DFT results

Formula  Symmetry  Case  Method  Remark  Result  experimental value
GaCr2Te4  Fd-3m  -  phonons alone in PBEsol, with the spins held in order, at 300 K  -  intrinsic (phonon-limited) resistivity ρ at 300 K 93.18 μΩ·cm; electronic mean free path ℓ (300 K, phonon scattering only) 5.8 nm  -
FePtAl2  P4/mmm  (111) surface  DFT (r2SCAN)  -  surface energy 1.6 J/m²  -
γ-FeO(OH)  Cmc21  (010) surface  r2SCAN+rVV10  -  surface energy 0.5 J/m²  FeO(OH) (lepidocrocite (γ), Cmcm): mean surface energy = 0.62 J/m² (surface enthalpy, unhydrated surface)
Si$_3$BC$_3$N  R3m, #160  -  DFT (PBEsol)  -  formation energy -0.4 eV atom⁻¹  -
iron cobalt silicide FeCoSi$_2$  P2$_1$, #4  double counting: fixed, bands: r2scan, kelvin: 600, wavelength: 5000  r2SCAN+DMFT at 600 K with a fixed double counting  -  calculated paramagnetic-state gap in the dynamical mean-field theory calculation of optical properties 0.0 eV; DMFT-calculated reflectivity R at λ = 5000 nm 75 %; α(5000 nm) from DMFT 16.3 per μm; conductivity spectral weight from 0 to 0.5 eV in DMFT, normalised to its band-theory value 81 %; flat-surface solar absorptivity calculated by DMFT 55 %; daylight transmittance of a 10 nm film of the metal from dynamical mean-field theory 28 %  -
nickel germanide Ni$_3$Ge  I4/mmm, #139  -  DFT (r2SCAN)  -  net magnetic moment μ 0.0 μ_B/atom  -
strontium mercury titanium oxide SrHg$_3$Ti$_4$O$_{12}$  Im$\bar{3}$, #204  -  Meep, on r2SCAN with the gap of HSE06  -  flat-lens zone efficiency η under 633 nm illumination 67 %  -
Sc2Se3  Fddd  temperature: 300  Boltzmann equation in r2SCAN  -  average κ$_L$ at 300 K (BTE, r2SCAN) 4.03 W/mK; κ$_{lat}$ along the lowest-conductivity axis (T = 300 K, BTE, r²SCAN) 3.83 W/mK; lattice thermal conductivity anisotropy ratio κ$_{max}$/κ$_{min}$ at 300 K (BTE, r2SCAN) 1.10; average phonon linewidth-to-frequency ratio at 300 K from the Boltzmann transport equation with r2SCAN 1.44 %; fraction of the phonon thermal conductivity carried by interband tunneling at 300 K (r2SCAN BTE) 6.48 %  -
rhenium osmium gallium germanide ReOsGaGe$_2$  I4mm, #107  -  r2SCAN+rVV10  -  shear elastic modulus 61 GPa; Young's modulus (Y) 167 GPa  -
Sb$_4$O$_4$BrF$_3$(10$\bar{1}$) slab  P2$_1$/m, #11  -  r2SCAN+rVV10  -  surface energy 0.2 J/m²  -
lithium copper oxide LiCuO$_2$  P2$_1$/c, #14  gap: HSE06, wavelength: 248, period: 100, width: 30, height: 150  r2SCAN with the gap of HSE06, with independent particles  -  refractive index n of the film at 248 nm 1.47; imaginary refractive index k of the film at 248 nm 2.36  -
ordered K$_{0.5}$Na$_{0.5}$SnCl$_3$(11$\bar{2}$3) slab  R3, #146  -  r2SCAN+rVV10  perhaps lowered by a distortion  surface energy 0.2 J/m²  -
cesium zinc gallium antimonide Cs$_4$Zn$_7$Ga$_3$Sb$_{13}$  R3c, #161  -  DFT (r2SCAN)  -  net magnetic moment μ 0.0 μ_B/atom  -
sodium tin phosphide NaSnP  P6$_3$mc, #186  -  r2SCAN+rVV10  -  formation energy -0.4 eV atom⁻¹  -
Li-Ca-Al compound Li$_2$CaAl  Fm$\bar{3}$m, #225  -  DFT (r2SCAN)  -  theoretical density 1.60 g cm⁻³; energy above the convex hull of competing phases 22 meV per atom; cohesive energy 2.34 eV atom⁻¹; density of states at the Fermi energy 0.71 per eV per atom  -
Ca-Tl-In compound Ca$_2$TlIn  Fm$\bar{3}$m, #225  (111) facet  DFT (r2SCAN)  -  workfunction 3.2 eV  -
LiAu7  Fm-3m  -  DFT (r2SCAN)  -  K$_0$ 134 GPa  -
barium samarium molybdenum oxide Ba$_2$SmMoO$_6$  C2/m, #12  -  r2SCAN+U  -  mean atomic volume 15 A^3/atom  Ba2SmMoO6 (I4/mmm): volume = 15.25 Å³/atom (diffraction)
Te$_2$Se  P2/c, #13  -  DFT (r2SCAN)  -  net magnetic moment μ 0.0 μ_B/atom  -
NaGa$_2$(N$_3$)N$_2$  Cmc2$_1$, #36  -  DFT (r2SCAN)  -  theoretical density 3.97 g cm⁻³; energy above the convex hull of competing phases 60 meV per atom; cohesive energy 4.17 eV atom⁻¹  -
Hf-Co compound HfCo$_7$  P4/mmm, #123  -  DFT (r2SCAN)  -  mean atomic volume 12 A^3/atom  -
scandium selenide ScSe$_2$  Pnma, #62  -  DFT (r2SCAN)  -  formation energy -1.5 eV atom⁻¹  -
calcium tantalum niobium oxide CaTaNbO$_6$  P3, #143  -  r2SCANh  -  low-frequency dielectric constant 19  -
L1₁-ordered PtCu(01$\bar{1}$2) slab  -  -  DFT (r2SCAN)  -  workfunction 5.3 eV  -